First-principles data

SevenNet-l3i5 (machine-learned potential) run on yttrium titanium oxide (YTiO3) [Pm-3m, no. 221] finished: cell volume per atom = 11.8 Å³ per atom [experiment: YTiO3 (Pnma): volume = 11.55 Å³/atom (293 K, diffraction)]
PBEsol run on manganese cobalt telluride (MnCoTe2) [Pmma, no. 51], -3% (001) biaxial strain, out-of-plane dimension fixed finished: N(E) within ~0.2 eV of EF = 0.801 states/eV per atom, spin polarization near the Fermi level = -8.81 %, largest atomic spin magnetic moment = 2.068 μ_B, average of the two in-plane principal stresses (tension taken as positive) = -6.452 GPa
PBEsol run on SnSi5Ge6 [C2, no. 5], +2% isotropic strain within the (010) plane (remark: without LO-TO splitting) finished: highest Γ-point phonon frequency = 386 cm^-1
PBE+D3(BJ) run on AlB2As3 [P-6m2], at 6 GPa finished: N(E) within ~0.4 eV of EF = 0.261 states/eV per atom
r2SCAN run on K3Ta2NbO9 [P4/mmm] (remark: without LO-TO splitting) finished: highest Γ-point phonon frequency = 836 cm^-1
PBEsol run on intermetallic WMo6 [Fmmm, no. 69] finished: longest W–X distance (X = first-shell neighbor) = 2.724 Å
PBEsol run on MgZn3S2Se2 [P3m1, no. 156], at a pressure of 8 GPa finished: relative volume change = -9.338 %
PBE run on intermetallic NbVW2 [P2/m, no. 10] finished: shortest W nearest-neighbour distance = 2.700 Å, longest W–X distance (X = first-shell neighbor) = 3.219 Å
LDA run on intermetallic Mn2PtCo [C2/m, no. 12], at a pressure of 7.5 GPa finished: cell volume per atom = 11.0 Å³ per atom
revTPSS run on intermetallic Mn4HgPb [P-6m2, no. 187], +2.4% isotropic strain within the (10-10) plane finished: N(E) within ~0.2 eV of EF = 0.858 states/eV per atom, spin polarization near the Fermi level = 10.09 %, largest atomic spin magnetic moment = 3.678 μ_B
PBEsol run on ordered CoAl0.5Ga0.5 [Fm-3m, no. 225], lattice fixed to that of Co2MnGa finished: N(E) within ~0.2 eV of EF = 0.568 states/eV per atom, Fermi-surface average of vF = 2.833 10⁵ m/s, arithmetic mean of the Voigt and Reuss shear moduli = 104.5 GPa, modulus of elasticity (Hill average) = 269.1 GPa, elastic tensor component C11 = 295.4 GPa, elastic tensor component C12 = 169.4 GPa
PBEsol run on Hf2SnSiO8 [I-4m2, no. 119] finished: heat of formation = -2.78 eV atom⁻¹
PBEsol run on lanthanum ruthenium aluminum oxide (La2RuAlO6) [P4/mmm, no. 123], at a pressure of 3 GPa finished: lattice parameter along the a axis = 3.835 Å, lattice constant c = 7.657 Å, D_calc = 7.399 g/cc, average distance from each atom to its closest neighbor = 2.047 Å, shortest Al nearest-neighbour distance = 1.833 Å, longest Al–X distance (X = first-shell neighbor) = 1.918 Å
PBEsol run on Bi2O2Se [I4/mmm] finished: theoretical bandgap = 0.32 eV
LAK run on cubic SrTiO3 [Pm-3m, no. 221], uniaxial [001] strain of -1.5%, laterally clamped finished: energy relative to the unstrained structure = 3.715 meV atom⁻¹, uniaxial stress σ (positive in tension) = -5.554 GPa
r2SCAN run on C16 Zr2Ni [I4/mcm, no. 140], +1.5% isotropic strain within the (100) plane finished: lattice constant c = 5.323 Å, D_calc = 7.225 g/cc, average distance from each atom to its closest neighbor = 2.705 Å, shortest Ni nearest-neighbour distance = 2.662 Å, longest Ni–X distance (X = first-shell neighbor) = 2.781 Å, lattice strain Δd/d0 of the (100) planes = -1.952 % [experiment: unstrained Zr2Ni (I4/mcm): density = 7.234 g/cm³ (single crystal, 293 K); unstrained Zr2Ni (I4/mcm): a = 6.49, c = 5.252 Å]
PBEsol run on titanium niobium molybdenum nitride (TiNbMo2N4) [Cm, no. 8] finished: N(E) within ~0.2 eV of EF = 0.448 states/eV per atom
PBEsol run on sodium manganese fluoride (NaMnF4) [Cmmm, no. 65] finished: heat of formation = -2.54 eV atom⁻¹
PET-OMAD-S (machine-learned potential) run on TiSiC2 [P3m1, no. 156], +3% [1-100] uniaxial strain finished: energy relative to the unstrained structure = 8.330 meV atom⁻¹, uniaxial stress σ (positive in tension) = 7.597 GPa
PBEsol run on intermetallic CoNi2CuAl4 [Pmmm, no. 47] finished: N(E) within ~0.2 eV of EF = 0.458 states/eV per atom
GFN1-xTB (tight binding) run on tungsten molybdenum sulfide (W2MoS6), 2D form, biaxial in-plane strain ε = +0.5% finished: directional harmonic mean hole mass ⟨1/mh*⟩⁻¹ = 1.093 m_e, energy relative to the unstrained structure = 0.602 meV atom⁻¹, mean in-plane 2D stress (positive = tensile) = 0.626 N/m
LDA run on Cr2SeTe [Amm2], -1.5% biaxial strain in the (100) plane finished: N(E) within ~0.4 eV of EF = 0.671 states/eV per atom, largest atomic spin magnetic moment = 3.624 μ_B
r2SCAN run on PbSnSeTe [P4/mmm, no. 123], +3% [100] uniaxial strain finished: energy relative to the unstrained structure = 4.645 meV atom⁻¹, uniaxial stress σ (positive in tension) = 1.627 GPa
r2SCAN run on cadmium zinc gallium oxide (CdZn2Ga2O6) [R3m, no. 160] finished: directional harmonic mean hole mass ⟨1/mh*⟩⁻¹ = 1.169 m_e